Calculated properties

| crystal | symmetry | system | experiment | functional | average volume per atom [Å³/atom] |
|---|---|---|---|---|---|
| Zr2TaGe2 | P4/mbm | - | - | r2SCAN+rVV10 | 18.2 |
| CdGe2I6 | P-31m | - | - | r2SCAN+rVV10 | 35.7 |
| U2CoGe2 | C2/m | - | - | DFT-r2SCAN | 19.4 |
| NaNi16Pd16Si32 | Cm | no spin | - | DFT-r2SCAN | 13.6 |
| Zn2BeO3 | Cmc21 | - | - | DFT-r2SCAN | 9.8 |
| ScMoO4 | Pbcn | - | - | r2SCAN+U | 11.5 |
| Y3C4 | P4/mnc | - | - | DFT-r2SCAN | 15.1 |
| MnAl15Sn8O32 | P1 | - | - | DFT-r2SCAN | 14.1 |
| Cu4CdZnSn2S8 | P-42m | - | - | DFT-HSE06 | 20.9 |
| Mn3Al5 | P4/mmm | no spin | - | DFT-r2SCAN | 12.7 |
| Mn2Pd5Au5 | C2/m | - | - | DFT-r2SCAN | 16.0 |
| Zn3TeS2 | Cmc21 | - | - | r2SCAN+rVV10 | 22.0 |
| Ba3Cu11 | Immm | - | - | r2SCAN+rVV10 | 18.9 |
| Ti4CuO2 | Cmcm | - | - | DFT-r2SCAN | 12.0 |
| PbI2 | P-3m1 | - | volume = 41.79 Å³/atom (diffraction) | HSE06+D3 | 40.2 |
| Ti7VF24 | P-1 | - | - | r2SCAN+U | 13.8 |
| La16MnPd31B32C16 | I-42m | treated as non-magnetic | - | DFT-r2SCAN | 13.4 |
| PrNi3Ge2 | P6/mmm | - | - | DFT-r2SCAN | 15.5 |
| Ca7MgTi16O40 | Fmm2 | - | - | r2SCANh | 12.6 |
| Hf4SiN2H | Cmcm | - | - | DFT-r2SCAN | 13.0 |
| BiMoO4 | Pna21 | - | - | DFT-r2SCAN | 13.5 |
| Fe2Co5 | C2/m | - | - | DFT-r2SCAN | 11.2 |
| Ag4ZrIr3(SO4)8 | P-1 | - | - | r2SCANh | 13.3 |
| B2 GdRh | - | - | volume = 20.27 Å³/atom (diffraction) | DFT-r2SCAN | 20.5 |